GW (G0W0 from PBE) predicts that orthorhombic ordered Sn0.5Ge0.5Se0.5Te0.5 (Pmn2_1) has a theoretical direct band gap of 0.744 eV.

LDA predicts that L12 MgAg3 (Pm-3m) has a V/N of 16.4 Å^3/atom. Experiment gives it a volume of 17.34 Å³/atom (diffraction).

r2SCAN gives cubic ZrO2 (Fm-3m) (at 12 GPa) a theoretical direct band gap of 4.435 eV. Measurements on ZrO2 (monoclinic, P21/c) at ambient pressure find a smallest direct gap of 5.3 eV (electron energy loss spectroscopy).

rev-vdW-DF2 predicts that monoclinic SnMoTe4 (P2/m) has a V/N of 28.7 Å^3/atom.

PBEsol predicts that rhombohedral Ru2CoPdSi8 (R3m) has a crystal density of 5.695 g/cm3, a mean NN distance of 2.373 Å, a unit-cell parameter a of 3.786 Å, a c-axis lattice parameter of 41.73 Å and an average distance from the Pd site to its 8 nearest neighbors of 2.498 Å.

PBEsol gives rhombohedral BiRuFe2O6 (R3) a magnetic moment per atom of 0.10 μB/atom.

BLYP predicts that cuprite-type Ag2O (biaxial ε_∥ = -1.5%, (001) plane) has a V/N of 19.9 Å^3/atom. Measurements on unstrained Ag2O (Pn-3m) find a volume of 17.50 Å³/atom (diffraction).

LDA predicts that cubic Cd3MnO4 (Pm-3m) (under uniaxial strain of -4.5% in the [001] direction) has an electronic DOS in a window of about ±0.4 eV centered on the Fermi energy of 0.072 states/eV per atom.

PET-OMat-S (machine-learned potential) predicts that trigonal Mo2IrCo (P3m1) has a V/N of 14.3 Å^3/atom.

LDA gives ScCu2GaO4 (P-3m1) a Hill shear modulus of 54.19 GPa, a Hill-averaged Young's modulus of 146.4 GPa, a C11 of 230.1 GPa, a C12 of 82.82 GPa and a C13 of 116.5 GPa.

PET-OMat-S (machine-learned potential) gives tetragonal Pd2Zn3 (P4/mmm) a C44 of 60.93 GPa, a Poisson's ratio (Voigt–Reuss–Hill average) of 0.364, a speed of sound (longitudinal, polycrystalline) of 4.143 km/s, a polycrystalline shear wave velocity of 1.917 km/s and a Θ_D (elastic) of 263.1 K.

PBE gives rhombohedral Li2NbBiO6 (R-3) a m_h* (harmonic average over directions) of 2.224 m_e.

optB86b-vdW gives orthorhombic InB5P6 (Amm2) a theoretical energy band gap of 0.00 eV.

LDA predicts that HfZrS4 (P21/c) (remark: doubtful: it includes the strain energy of another functional's geometry) has a relative energy vs. the P-4m2 polymorph of -97.18 meV/atom.

PBE predicts that monoclinic V2TaTiC4 (P2/c) (biaxial ε_∥ = -1.5%, (100) plane) has a unit-cell parameter a of 5.276 Å, a cell parameter along the b axis of 5.982 Å, a c-axis lattice parameter of 5.174 Å, a crystal density of 8.150 g/cm3, a mean NN distance of 2.095 Å and a minimum first-shell coordination distance d_min of V of 2.070 Å.

PBE gives rhombohedral ordered Sn0.8Ge0.2S0.2Te0.8 (R3m) (remark: doubtful: the gap is so narrow that the bands may be inverted) a m_h* (harmonic average over directions) of 0.295 m_e.

r2SCAN predicts that rhombohedral Zr2WSiO8 (R3m) (under uniaxial strain of +2.25% in the [0001] direction) has a V/N of 26.0 Å^3/atom.

SevenNet-0 (machine-learned potential) predicts that monoclinic BaNi2GeAs (C2/m) has a ΔH_f of -0.62 eV per atom.

r2SCAN gives cubic Cs3AlF6 (Fm-3m) (under uniaxial strain of -0.5% in the [110] direction) a static dielectric constant κ of 9.0.

PBEsol predicts that cubic NbP (Fm-3m) has a crystal density of 6.504 g/cm3, a mean NN distance of 2.510 Å, a unit-cell parameter a of 5.020 Å and an average distance from the P site to its 6 nearest neighbors of 2.510 Å. Measurements on NbP (tetragonal, I41md) find a density of 6.5 g/cm³ (298 K).

PBE gives TiWNi2Si4 (P2/m) (at 2 GPa) an electronic DOS in a window of about ±0.2 eV centered on the Fermi energy of 0.462 states/eV per atom.

PBEsol predicts that Ta2WMoAl12 (Pmmm) (+3% shear strain between [001] and [010]) has a mean NN distance of 2.693 Å, a minimum first-shell coordination distance d_min of W of 2.694 Å and a longest W–X distance (X = first-shell neighbor) of 2.857 Å.

PBEsol gives AlP (Pa-3) a crystal density of 2.581 g/cm3, a mean NN distance of 2.330 Å, a unit-cell parameter a of 6.681 Å and an average distance from the P site to its 4 nearest neighbors of 2.390 Å. Measurements on AlP (cubic, F-43m) find a density of 2.4 g/cm³ (300 K).

PBEsol+D3 predicts that an isolated sheet of AgBP2S6 (in-plane ε_xx = ε_yy = +0.75%) (remark: doubtful: it relaxed to a cell whose proportions differ from the given one's by over 8%) has an elastic strain energy of 0.882 meV/atom and a mean in-plane 2D stress (positive = tensile) of 0.598 N/m.